Simulation summary

Within LAK, TiAl3-type InPd3 (under uniaxial strain of +2.25% in the [110] direction, other dimensions fixed) is found to have a calculated bandgap energy of 0.00 eV. Within HSEsol, rhombohedral Al3B2As4Sb (No. 160) is found to have a calculated bandgap energy of 0.00 eV. hexagonal Hf2N2Se (No. 194) (+0.75% equibiaxial strain in (0001)) was studied in DSH, where its calculated bandgap energy equals 1.64 eV. tetragonal PdSr2H4 (No. 139) was studied in r2SCAN0, where its calculated bandgap energy equals 2.21 eV. trigonal Ga2Au2ScCa (No. 164) was studied in HSE06, where its calculated bandgap energy equals 0.00 eV. Au was studied in MS2, where its calculated bandgap energy equals 0.00 eV. In experiments on it, the band gap is 0 eV (a metal, no gap). rhombohedral SnGaPdLa (No. 160) was studied in HSE06, where its calculated bandgap energy equals 0.00 eV. Within BEEF-vdW, In2Ga3As5 (I-4m2) is found to have a calculated bandgap energy of 0.00 eV. In experiments on Ga0.6In0.4As (alloy, F-43m), the band gap is 0.9 eV (polycrystal, direct, n-type, extrapolated to 0 K, optical absorption). rhombohedral AlGa3P3N (No. 160) was studied in HSE06, where its calculated bandgap energy equals 0.84 eV. TiGaSi (Cmcm) was studied in HSE06, where its calculated bandgap energy equals 0.00 eV. Within HSE06, tetragonal HfK2BrI5 (No. 107) is found to have a calculated bandgap energy of 2.95 eV. Within HSE06, trigonal Ga3InSb2 (No. 164) is found to have a calculated bandgap energy of 0.00 eV. monoclinic AgLiP2 (No. 12) was studied in sX-LDA, where its calculated bandgap energy equals 0.25 eV. Within HSE06, weberite-type TaLa3O7 (+1% axial strain in the [100] direction) is found to have a calculated bandgap energy of 5.03 eV. Experiment gives unstrained TaLa3O7 (orthorhombic weberite, Cmcm) a band gap of 4.6 eV. columbite TiO2 (+2.4% axial strain in the [010] direction) was studied in HISS, where its calculated bandgap energy equals 4.90 eV. Experimentally, TiO2 (Pbcn) has an optical gap of 3.18 eV (nanostructure, roughly, taken as an indirect gap, at an unstated temperature, by EELS and diffuse reflectance, on a nanocrystalline powder). trigonal Al2CaC2 (No. 164) was studied in PBE0, where its calculated bandgap energy equals 2.27 eV. Within DD-RSH-CAM, orthorhombic SnInTlMgS4 (No. 23) is found to have a calculated bandgap energy of 1.13 eV. trigonal Ta2LiNaS4 (No. 164) was studied in LDA, where its calculated bandgap energy equals 0.57 eV. TaSiC2 (P63mc) was studied in r2SCAN+rVV10, where its calculated bandgap energy equals 0.00 eV. Within PBEsol, BaNiCu2 (R3m) is found to have a calculated bandgap energy of 0.00 eV. Within HSE06, tetragonal CoMnSi2 (No. 123) is found to have a calculated bandgap energy of 0.00 eV. Within HSE06, rhombohedral Al2GaInO6 (No. 148) (-1% axial strain in the [0001] direction) is found to have a calculated bandgap energy of 5.05 eV. Within rVV10, triclinic Tl2H2TeSe (No. 2) (remark: doubtful: it relaxed to a cell whose proportions differ from the given one's by over 8%) is found to have a calculated bandgap energy of 0.33 eV. Within r2SCAN+rVV10, hexagonal Al2Ni4ZrHf (No. 187) is found to have a calculated bandgap energy of 0.00 eV.